First-principles data

| Compound | Symmetry | Case | Functional | Result | observed |
|---|---|---|---|---|---|
| Al5GaN6 | #157 | - | PBEsol | a-axis lattice constant 5.409 Å; length of lattice vector c 5.025 Å; mass density 3.764 g cm⁻³; average nearest-neighbour interatomic distance 1.895 Å; d_min(Al–first shell) 1.885 Å; longest center-to-vertex distance in the Al coordination polyhedron 1.903 Å | - |
| O4TiV | #113 | [110] axis strained uniaxially by +1.5% | PBEsol | a-axis lattice constant 4.591 Å; length of lattice vector c 5.748 Å; mass density 4.464 g cm⁻³; average nearest-neighbour interatomic distance 1.878 Å; d_min(V–first shell) 1.827 Å; longest center-to-vertex distance in the V coordination polyhedron 1.984 Å | - |
| Zr3TiO8 | I-42m | +0.75% biaxial strain in the (001) plane | PBE | a-axis lattice constant 5.108 Å; length of lattice vector c 10.51 Å; mass density 5.444 g cm⁻³; average nearest-neighbour interatomic distance 1.996 Å; d_min(Ti–first shell) 1.864 Å; longest center-to-vertex distance in the Ti coordination polyhedron 1.864 Å | - |
| Ni3Cu4 | I4/mmm | at 16 GPa | PBEsol | a-axis lattice constant 2.430 Å; length of lattice vector c 24.05 Å; mass density 10.07 g cm⁻³; average nearest-neighbour interatomic distance 2.411 Å; d_min(Cu–first shell) 2.422 Å; longest center-to-vertex distance in the Cu coordination polyhedron 2.459 Å | - |
| GeSiTi2 | #51 | - | PBEsol | a-axis lattice constant 6.466 Å; lattice parameter b 3.490 Å; length of lattice vector c 6.004 Å; mass density 4.815 g cm⁻³; average nearest-neighbour interatomic distance 2.577 Å; d_min(Ge–first shell) 2.578 Å | - |
| AgCo | #194 | - | PBEsol | a-axis lattice constant 2.667 Å; length of lattice vector c 8.922 Å; mass density 10.08 g cm⁻³; average nearest-neighbour interatomic distance 2.667 Å | - |
| MoS4Se4W3 | #25 | - | PBE+D3(BJ) | a-axis lattice constant 3.213 Å; lattice parameter b 12.46 Å; length of lattice vector c 5.565 Å; mass density 8.137 g cm⁻³; average nearest-neighbour interatomic distance 2.469 Å; d_min(W–first shell) 2.420 Å | - |
| Zn3CdS2SeTe | Cm | +0.5% biaxial strain in the (001) plane | r2SCAN | a-axis lattice constant 13.45 Å; lattice parameter b 8.162 Å; length of lattice vector c 9.709 Å; mass density 4.998 g cm⁻³; average nearest-neighbour interatomic distance 2.432 Å; d_min(Te–first shell) 2.581 Å | - |
| ilmenite (FeO3Ti) | - | (0001) in-plane biaxial strain of -2.4% | PBE | a-axis lattice constant 4.962 Å; length of lattice vector c 14.43 Å; mass density 4.913 g cm⁻³; average nearest-neighbour interatomic distance 1.916 Å; d_min(O–first shell) 1.885 Å; longest center-to-vertex distance in the O coordination polyhedron 2.140 Å | unstrained FeO3Ti (R-3): density = 4.72 g/cm³; unstrained FeO3Ti (ilmenite, R-3): a = 5.09, c = 14.07 Å |
| Na3ScI6 | Fm-3m | at 6 GPa | PBE | a-axis lattice constant 11.03 Å; mass density 4.333 g cm⁻³; average nearest-neighbour interatomic distance 2.973 Å; d_min(Na–first shell) 2.779 Å; longest center-to-vertex distance in the Na coordination polyhedron 3.900 Å; volume change -21.07 % | - |
| GeO4Si | #82 | - | PBEsol | a-axis lattice constant 4.974 Å; length of lattice vector c 7.457 Å; mass density 2.966 g cm⁻³; d_min(Si–first shell) 1.641 Å; longest center-to-vertex distance in the Si coordination polyhedron 1.641 Å | - |
| CSi5Sn2 | #35 | under an applied pressure of 2 GPa | r2SCAN | a-axis lattice constant 7.565 Å; lattice parameter b 7.707 Å; length of lattice vector c 5.475 Å; mass density 4.056 g cm⁻³; average nearest-neighbour interatomic distance 2.198 Å; d_min(Sn–first shell) 2.280 Å | - |
| C4Hf3Ti | #47 | (001) in-plane biaxial strain of -2% | PBEsol | a-axis lattice constant 3.145 Å; lattice parameter b 4.451 Å; length of lattice vector c 6.484 Å; mass density 11.55 g cm⁻³; average nearest-neighbour interatomic distance 2.223 Å; d_min(C–first shell) 2.218 Å | - |
| Cu2NiZn | #123 | - | PBE | a-axis lattice constant 3.601 Å; length of lattice vector c 3.706 Å; mass density 8.676 g cm⁻³; average nearest-neighbour interatomic distance 2.547 Å | a = 3.635, c = 3.635 Å |
| AsGa4N3 | #25 | - | PBE | a-axis lattice constant 3.381 Å; lattice parameter b 6.956 Å; length of lattice vector c 4.820 Å; mass density 5.798 g cm⁻³; average nearest-neighbour interatomic distance 2.052 Å | - |
| Hf2Au3Ga3 | Amm2 | -2.4% uniaxial strain along [001] | PBEsol | a-axis lattice constant 4.653 Å; lattice parameter b 6.026 Å; length of lattice vector c 9.746 Å; mass density 14.06 g cm⁻³; average nearest-neighbour interatomic distance 2.812 Å; d_min(Ga–first shell) 2.803 Å | - |
| Mo3O12Rb2V | #5 | - | PBE+U | a-axis lattice constant 12.09 Å; lattice parameter b 7.593 Å; length of lattice vector c 7.168 Å; lattice angle β of the conventional cell 122.3 ° | - |
| GaVC2 | Cm | - | PBEsol | a-axis lattice constant 25.95 Å; lattice parameter b 3.278 Å; length of lattice vector c 5.570 Å; mass density 5.081 g cm⁻³; average nearest-neighbour interatomic distance 1.901 Å; lattice angle β of the conventional cell 93.68 ° | - |
| KMnS2 | #15 | - | PBE | a-axis lattice constant 7.116 Å; lattice parameter b 11.50 Å; length of lattice vector c 5.242 Å; mass density 2.640 g cm⁻³; average nearest-neighbour interatomic distance 2.470 Å; lattice angle β of the conventional cell 111.9 ° | - |
| MoSe4W | #164 | - | r2SCAN+D3(BJ) | a-axis lattice constant 3.301 Å; length of lattice vector c 26.07 Å; mass density 8.041 g cm⁻³; average nearest-neighbour interatomic distance 2.528 Å | - |
| C3Ta2Ti | #164 | (11-20) in-plane biaxial strain of -1.5% | PBE | a-axis lattice constant 3.113 Å; length of lattice vector c 7.545 Å; mass density 11.56 g cm⁻³; average nearest-neighbour interatomic distance 2.177 Å; d_min(C–first shell) 2.162 Å; longest center-to-vertex distance in the C coordination polyhedron 2.231 Å | - |
| C2SiSn | #115 | (110) in-plane biaxial strain of -3% | PBEsol | a-axis lattice constant 3.296 Å; length of lattice vector c 4.577 Å; mass density 5.714 g cm⁻³; average nearest-neighbour interatomic distance 1.959 Å; d_min(Si–first shell) 1.906 Å; longest center-to-vertex distance in the Si coordination polyhedron 1.906 Å | - |
| LiSrCrF6 | P-31c | - | PBE+U | a-axis lattice constant 5.263 Å; length of lattice vector c 10.53 Å | a = 5.17, c = 10.34 Å (LiCaAlF6 type) |
| Ca2In2O5 | #46 | (001) in-plane biaxial strain of +0.5% | PBE | a-axis lattice constant 15.30 Å; lattice parameter b 5.962 Å; length of lattice vector c 5.804 Å; mass density 4.889 g cm⁻³; average nearest-neighbour interatomic distance 2.149 Å; d_min(In–first shell) 2.056 Å | - |